At the r2SCAN level, Pd2Pt9Zn [P4/mmm] shows an ε″ (interband, 3 eV) of 11 and an ε″ (interband, 5 eV) of 4.6.

According to r2SCAN, Tl5IF8 [I-4, no. 82] has an average Bader volume of Tl of 29.6 Å^3, an average Bader volume of I of 25.1 Å^3 and an average Bader volume of F of 15.7 Å^3.

According to HSE06, Cu2ZnO4 [I4_1/a, no. 88] has a theoretical direct gap Eg^dir of 2.04 eV and a bandgap calculated with spin–orbit coupling (SOC) of 1.69 eV.

According to r2SCAN, LaRhSn3 [I4mm, no. 107] has an elastic stiffness C11 of 137 GPa, an elastic stiffness C12 of 49.9 GPa, an elastic stiffness C13 of 59.2 GPa, an elastic stiffness C33 of 130 GPa, an elastic stiffness C44 of 22.2 GPa and an elastic stiffness C66 of 35.2 GPa.

According to r2SCAN, TiTaV4 [F-43m, no. 216] has a bandgap calculated with spin–orbit coupling (SOC) of 0.00 eV.

At the r2SCAN level, K2InPuF8 [I-4m2] shows a V/N of 15.2 Å3/atom.

At the r2SCAN level, CaMg2In9 [P4/mmm, no. 123] shows an EFG Vzz (Ca) of 0.26 ×10²¹ V/m², an EFG asymmetry (Ca) of 0.00, a modulus of the calcium nuclear quadrupole coupling e²Qq/h of 0.259 MHz, a highest nuclear quadrupole resonance frequency of calcium of 0.055 MHz and an EFG Vzz (Mg) of -0.03 ×10²¹ V/m².

According to r2SCAN, La3ScAl2O9 [P-3m1, no. 164] has a hull distance of 51 meV/atom, a cohesive energy of 6.88 eV atom⁻¹ and a volumetric mass density of 6.30 g/cm3.

At the r2SCAN level, Ti3GeCN [P-3m1, no. 164] shows an avg. Bader charge (Ti) of 1.61 e, an avg. Bader charge (Ge) of -1.05 e, an avg. Bader charge (C) of -1.93 e and an avg. Bader charge (N) of -1.86 e.

At the r2SCAN level, Ta2Ru [P-3m1, no. 164] shows a N(EF) including spin-orbit coupling of 0.35 per eV per atom and a cohesive energy with SOC of 7.39 eV atom⁻¹.

At the GW (G0W0@r2SCAN) level, BaY2NiO5 [Immm] shows a bandgap calculated with spin–orbit coupling (SOC) of 3.15 eV, a quasiparticle renormalization factor Z at the VBM of 0.70 and a Z factor at the conduction band edge of 0.83. Measurements on BaY2NiO5 (Immm) find a band gap of 2.3 eV (photoemission and inverse photoemission).

According to r2SCAN, Ca2Zn3Ge [Pmc2_1, no. 26] has a reflectivity at 450 nm of 57 %, a reflectivity at 550 nm of 57 %, a reflectivity at 633 nm of 55 % and a reflectivity at 650 nm of 56 %.

According to r2SCAN+U, Ba7Fe(BO3)6 [R-3] has a shear modulus of 26.1 GPa, an E of 69.2 GPa, a Poisson's ratio of 0.33, a volumetric mass density of 4.81 g/cm3, a hydrostatic bulk modulus of 64.6 GPa and a universal anisotropic index of 0.24.

According to HSE06, Ag5BiSe4 [C2/m, no. 12] has a theoretical VBM–CBM gap of 0.39 eV.

According to r2SCAN, Zr2CrIn [P4/mmm, no. 123] has a ⟨ε2^inter⟩ (800–2500 nm) of 23.

At the r2SCAN+rVV10 level, Sr2N [R-3m, no. 166] shows a bulk modulus of 28 GPa. When it is measured, the bulk modulus is 33 GPa (synchrotron powder XRD in a diamond-anvil cell at room temperature).

At the r2SCAN level, Sc4As3Te [Cmmm, no. 65] shows a plasma frequency ωp of 3.59 eV, a square root of the mean-square Fermi velocity of 6.35 ×10⁵ m/s, a product of electrical resistivity ρ and carrier mean free path λ of 24.4 ×10⁻¹⁶ Ω m², an ωp,min of 3.43 eV, a largest principal value of ωp of 3.78 eV and a product of resistivity and electron mean free path along the most favourable axis of 22.5 ×10⁻¹⁶ Ω m².

At the r2SCAN shifted to the HSE06 gap level, CsSeO2Cl [P21/m] shows a refractive index in the long-wavelength limit of 1.81, an optical permittivity ε_opt of 3.29, a 589 nm refractive index of 1.91, a long-wavelength birefringence of 0.402, a refractive-index anisotropy at 589 nm of 0.578 and a direct-transition absorption onset at α = 1 × 10⁴ cm⁻¹ of 3.26 eV.

At the r2SCAN level, Sr3MgAl8 [R3m, no. 160] shows an average Bader volume of Sr of 19.1 Å^3, an average Bader volume of Mg of 9.1 Å^3 and an average Bader volume of Al of 25.2 Å^3.

At the r2SCAN level, Rh6GaAl5 [Cmmm, no. 65] shows a plasma frequency ωp of 4.96 eV, a square root of the mean-square Fermi velocity of 7.40 ×10⁵ m/s, a product of electrical resistivity ρ and carrier mean free path λ of 17.3 ×10⁻¹⁶ Ω m², an ωp,min of 4.76 eV, a largest principal value of ωp of 5.07 eV and a product of resistivity and electron mean free path along the most favourable axis of 16.5 ×10⁻¹⁶ Ω m².

At the r2SCAN level, Ca2YPt7P3 [I-4m2, no. 119] shows an optical absorption per unit volume of a small spherical particle in water between 400 and 700 nm of 16 μm²/μm³ and an optical absorption per unit volume of a small spherical particle in water between 700 and 1350 nm of 4.1 μm²/μm³.

At the r2SCAN level, CaAgAu2Zn2 [P-3m1, no. 164] shows a shear modulus of 29.2 GPa, an E of 77.2 GPa, a Poisson's ratio of 0.32, a volumetric mass density of 9.74 g/cm3, a hydrostatic bulk modulus of 65.5 GPa and a universal anisotropic index of 0.55.

According to r2SCAN, VMnNi4 [C2/m, no. 12] has a ρλ along the worst axis of 13.2 ×10⁻¹⁶ Ω m² and a charge-current spin polarization Pj of 18 %.

At the r2SCAN+U+rVV10 level, Cs4FeO3 [P-1, no. 2] shows an EFG Vzz (Fe) of 6.64 ×10²¹ V/m² and an EFG asymmetry (Fe) of 0.21.